Simulation summary

We ran r²SCAN on YRhCuSi2 in I-4m2 (on the lattice of YAuCuSi2) and found that its density of states within about 0.2 eV of the Fermi level is 0.589 states/eV per atom, its Drude plasma energy (mean over directions) is 4.765 eV, its Drude plasma energy (in the basal plane) is 4.157 eV, its Drude plasma energy (along c) is 5.792 eV, its resistivity times mean free path, ρλ (mean over directions) is 11.35 10⁻¹⁶ Ω m² and its resistivity times mean free path, ρλ (in the basal plane) is 14.29 10⁻¹⁶ Ω m².

When Sc3N in P63/mcm is calculated with r²SCAN, the density of states within about 0.2 eV of the Fermi level is 1.217 states/eV per atom.

We ran Vashishta (force field) on wurtzite indium phosphide (-2.4% uniaxial strain along [11-20]) and found that its lowest optical phonon at the zone centre (negative if imaginary) is 67.93 cm⁻¹.

We ran PET-OMat-S+D3(BJ) (machine-learned potential) on CuPt-ordered InGaP2 (+2% biaxial strain in the (10-10) plane) and found that its energy relative to the unstrained cell is 7.850 meV/atom and its mean in-plane stress, positive in tension is 2.717 GPa.

We ran r²SCAN on KICl in Cm and found that its elastic Debye temperature is 96.32 K.

We ran GGA-PBEsol on MoNiGe in Pnma and found that its elastic Debye temperature is 377.7 K.

When Y3PdGa2 in P4/mmm is calculated with r²SCAN, the calculated band gap is 0.00 eV.

We ran vdW-DF3-opt1 on FeGa2Si in P63/mmc (-3.6% biaxial strain in the (0001) plane) and found that its density of states within about 0.2 eV of the Fermi level is 0.459 states/eV per atom, its energy relative to the unstrained cell is 40.91 meV/atom and its mean in-plane stress, positive in tension is -13.99 GPa.

As measured, CdIn2O4 (Fd-3m) has a volume of 13.75 Å³/atom (diffraction). When spinel CdIn2O4 in Fd-3m is calculated with mBEEF, the volume is 14.1 Å³/atom.

We ran LDA on RbNaTeCl6 in P312 and found that its calculated band gap is 3.09 eV.

When Al3GaC2O2 in Fmm2 is calculated with SevenNet-l3i5 (machine-learned potential), the formation energy is -1.13 eV/atom.

We ran r²SCAN on Y2Si3Al3 in Pmmm (on the lattice of Y2Ga3Al3) and found that its mean distance to the nearest neighbour is 2.959 Å and its mean distance from the Si site to its 12 nearest neighbours is 2.990 Å.

We ran rev-vdW-DF2 on TaZrSi4 in Cm and found that its density of states within about 0.2 eV of the Fermi level is 0.470 states/eV per atom.

When Li3Hg2In3Te8 in P-4 is calculated with HSE, the electron effective mass is 0.15 m_e.

When Sr6AgN in C2/m is calculated with MS-B86bl, the density of states within about 0.2 eV of the Fermi level is 0.769 states/eV per atom.

When TiRu2 in Cmcm is calculated with GGA-PBEsol, the volume is 14.1 Å³/atom.